Calculated properties

formula, space group, system, functional, result, experimental value
ScGaO3, R-3, -, PBE, formation energy from the elements -2.62 eV atom⁻¹, -
BZT (barium zinc tantalate), -, -, DD-r2SCANH with spin-orbit coupling, calculated electronic band gap 5.77 eV, -
CdPdCl6, P-31c, -, r2SCAN+rVV10, density 3.65 g/cm3; energy above the convex hull of competing phases -27 meV per atom; cohesive energy (E_coh) 2.63 eV atom⁻¹, -
rubidium hexafluoroarsenate (RbAsF6), R-3, -, PBE, average volume per atom 24.4 Å^3/atom, -
Nb6Fe16Al4Si3, I4/mmm, "double counting: fixed, kelvin: 600", "PBEsol+DMFT at 600 K with a fixed double counting, paramagnetic", energy gap from paramagnetic DMFT 0.0 eV; effective mass enhancement from dynamical mean-field theory 1.8; Sommerfeld constant per formula unit calculated within DMFT 154.1 mJ/(mol K²); maximum single-axis long-lived local moment of the paramagnetic phase from DMFT 0.8 Bohr magnetons; largest single-axis instantaneous local moment from dynamical mean-field theory 1.97 Bohr magnetons, -
Co3Fe2Cl12, P-31m, -, HSE06, E_g^HSE06 2.47 eV, -
Mn2ReN3, P6_3/mmc, -, r2SCAN, density 8.87 g/cm3; cohesive energy (E_coh) 5.12 eV atom⁻¹; DOS at the Fermi level 0.08 per eV per atom, -
vanadium oxyhydroxide (VO(OH)), Pmn2_1, -, r2SCAN, maximum local moment m_max 1.54 Bohr magnetons; magnetic polarization J 0.71 T; unsigned degree of spin polarisation at E_F 100 %; magnetic energy difference ΔE = E_other − E_FM (lowest-energy other order) 18 meV per magnetic atom, -
BaCrSe3, P21, -, r2SCAN, average volume per atom 28.1 Å^3/atom, -
hexagonal Laves phase MgIr2, -, -, PBE, shear modulus 58.6 GPa; E-modulus 160 GPa, -
BaBiO2Cl, Cmcm, -, HSE06, calculated electronic band gap 4.34 eV, "band gap = 3.71 eV (powder, UV-vis diffuse reflectance)"
CsTl4F5, P2_1/m, -, r2SCAN, calculated minimum direct energy gap 3.60 eV, -
BaAl4, I4/mmm, -, r2SCAN+rVV10, density 3.48 g/cm3; energy above the convex hull of competing phases -104 meV per atom; cohesive energy (E_coh) 3.73 eV atom⁻¹; DOS at the Fermi level 0.23 per eV per atom, density = 3.54 g/cm³ (X-ray density)
Nb3In, Pm-3n, -, r2SCAN, magnetic moment 0.00 μ_B/atom, -
palladium(II) bromide (PdBr2), C2/m, -, optB86b-vdW, average volume per atom 27.0 Å^3/atom, PdBr2 (C2/c): volume = 27.39 Å³/atom (diffraction)
SrCa2CrO5, I4/mcm, -, PBE, average volume per atom 13.7 Å^3/atom, -